Computed values

PBEsol run on Ni₂In₃Bi [Fmm2, No. 42] finished: density = 9.855 g/cm3, average distance from each atom to its closest neighbor = 2.731 Å, a = 5.421 Å, unit cell dimension b = 9.050 Å, cell parameter along the c axis = 9.215 Å, ⟨d⟩ from the Ni site to its 10 NNs = 2.751 Å
r2SCAN run on Y₅ScPt₃Pd₃ [Imm2, No. 44] finished: density = 9.340 g/cm3, average distance from each atom to its closest neighbor = 2.920 Å, a = 4.876 Å, unit cell dimension b = 14.64 Å, cell parameter along the c axis = 6.943 Å, ⟨d⟩ from the Pt site to its 14 NNs = 3.194 Å
r2SCAN run on WPd₇ [Fm3̄m, No. 225] finished: density = 12.91 g/cm3, average distance from each atom to its closest neighbor = 2.764 Å, a = 7.817 Å, ⟨d⟩ from the Pd site to its 12 NNs = 2.764 Å
PBEsol run on ilmenite-type ZnSnO₃ finished: density = 6.729 g/cm3, average distance from each atom to its closest neighbor = 2.033 Å, a = 5.315 Å, cell parameter along the c axis = 14.04 Å, ⟨d⟩ from the Zn site to its 6 NNs = 2.157 Å [expt.: a = 5.284, c = 14.091 Å (powder, X-ray diffraction)]
HSE06 run on B₅P₂AsSb₂ [P1, No. 1], P1 ordering, 56% unlike pairs finished: density = 5.067 g/cm3, average distance from each atom to its closest neighbor = 2.029 Å, a = 5.924 Å, unit cell dimension b = 5.948 Å, cell parameter along the c axis = 9.059 Å
PBEsol run on Fe₃Al₂Sn [P3̄m1, No. 164] finished: density = 7.520 g/cm3, average distance from each atom to its closest neighbor = 2.471 Å, a = 4.129 Å, cell parameter along the c axis = 5.087 Å, ⟨d⟩ from the Sn site to its 8 NNs = 2.541 Å
PBEsol run on body-centered cubic Pt finished: density = 21.38 g/cm3, average distance from each atom to its closest neighbor = 2.700 Å, a = 3.118 Å, ⟨d⟩ from the Pt site to its 8 NNs = 2.700 Å [expt.: Pt (cubic, Fm-3m): density 21.45 g/cm³ (293 K)]
PBEsol run on Li₂Al₂GeO₆ [C2/m, No. 12] finished: density = 3.925 g/cm3, average distance from each atom to its closest neighbor = 1.932 Å, a = 4.891 Å, unit cell dimension b = 8.456 Å, cell parameter along the c axis = 5.092 Å, interaxial angle β in the conventional cell = 108.2 degrees
r2SCAN run on Os4O5 [Cmcm] finished: density = 12.74 g/cm3, average distance from each atom to its closest neighbor = 1.918 Å, a = 3.630 Å, unit cell dimension b = 7.893 Å, cell parameter along the c axis = 15.30 Å, ⟨d⟩ from the Os site to its 6 NNs = 2.259 Å
r2SCAN run on Sr₄Ni₃Sb [Pmm2, No. 25] finished: density = 4.811 g/cm3, average distance from each atom to its closest neighbor = 2.768 Å, a = 4.396 Å, unit cell dimension b = 4.655 Å, cell parameter along the c axis = 10.94 Å, ⟨d⟩ from the Sb site to its 2 NNs = 2.516 Å
r2SCAN run on Ta₄Pt₅ [I4/mmm, No. 139] finished: density = 19.23 g/cm3, average distance from each atom to its closest neighbor = 2.786 Å, a = 8.727 Å, cell parameter along the c axis = 3.852 Å, ⟨d⟩ from the Pt site to its 12 NNs = 2.838 Å
PBEsol run on Sc5Co4In [P4/mmm] finished: density = 5.968 g/cm3, average distance from each atom to its closest neighbor = 2.705 Å, a = 3.102 Å, cell parameter along the c axis = 16.64 Å, ⟨d⟩ from the In site to its 12 NNs = 3.103 Å
PBEsol run on Ag3NpO4 [Fmmm] finished: density = 9.132 g/cm3, average distance from each atom to its closest neighbor = 2.198 Å, a = 6.503 Å, unit cell dimension b = 10.74 Å, cell parameter along the c axis = 13.02 Å, mean first-shell distance at the Ag site = 2.477 Å
r2SCAN run on CuAgNiSn₂ [P3m1, No. 156] finished: density = 8.812 g/cm3, average distance from each atom to its closest neighbor = 2.645 Å, a = 4.311 Å, cell parameter along the c axis = 5.473 Å, ⟨d⟩ from the Ag site to its 11 NNs = 2.899 Å
r²SCAN+rVV10 run on NiGeS₃ [P3̄1m, No. 162] finished: density = 4.022 g/cm3, average distance from each atom to its closest neighbor = 2.248 Å, a = 5.877 Å, cell parameter along the c axis = 6.280 Å, ⟨d⟩ from the Ni site to its 6 NNs = 2.370 Å
r2SCAN run on CsLuCdSe₃ [Cmcm, No. 63] finished: density = 5.798 g/cm3, average distance from each atom to its closest neighbor = 2.829 Å, a = 4.218 Å, unit cell dimension b = 16.16 Å, cell parameter along the c axis = 11.04 Å, mean first-shell distance at the Se site = 2.781 Å
r2SCAN run on Pb₂SnHgS₄ [P2/m, No. 10] finished: density = 7.263 g/cm3, average distance from each atom to its closest neighbor = 2.868 Å, a = 7.133 Å, unit cell dimension b = 4.110 Å, cell parameter along the c axis = 7.159 Å, interaxial angle β in the conventional cell = 110.1 degrees
PBEsol run on Zr2PdZn [Fm-3m] finished: density = 8.116 g/cm3, average distance from each atom to its closest neighbor = 2.866 Å, a = 6.618 Å, ⟨d⟩ from the Zr site to its 8 NNs = 2.866 Å
r2SCAN run on SrGa₄Ge₃ [P4/mmm, No. 123] finished: density = 5.590 g/cm3, average distance from each atom to its closest neighbor = 2.746 Å, a = 4.170 Å, cell parameter along the c axis = 9.986 Å, ⟨d⟩ from the Ga site to its 4 NNs = 2.685 Å
PBEsol run on WMnFeZn [F4̄3m, No. 216] finished: density = 12.26 g/cm3, average distance from each atom to its closest neighbor = 2.511 Å, a = 5.799 Å, ⟨d⟩ from the Zn site to its 8 NNs = 2.511 Å
r2SCAN run on Cd4Sn2S3Te3 [P3m1] finished: density = 6.356 g/cm3, average distance from each atom to its closest neighbor = 2.888 Å, a = 4.153 Å, cell parameter along the c axis = 20.40 Å, ⟨d⟩ from the Cd site to its 6 NNs = 2.890 Å
r²SCAN+rVV10 run on Ti4SiC5 [R3m] finished: density = 3.930 g/cm3, average distance from each atom to its closest neighbor = 1.892 Å, a = 3.026 Å, cell parameter along the c axis = 44.69 Å, mean first-shell distance at the Ti site = 2.078 Å
rVV10 run on Ta₂SnS₆ [P1, No. 1], ordered, space group P1 finished: density = 5.236 g/cm3, average distance from each atom to its closest neighbor = 2.408 Å, a = 7.237 Å, unit cell dimension b = 7.593 Å, cell parameter along the c axis = 8.182 Å
r2SCAN run on K₃SiCl₇ [P4/mbm, No. 127] finished: density = 2.207 g/cm3, average distance from each atom to its closest neighbor = 2.604 Å, a = 9.446 Å, cell parameter along the c axis = 6.637 Å, mean first-shell distance at the Cl site = 2.820 Å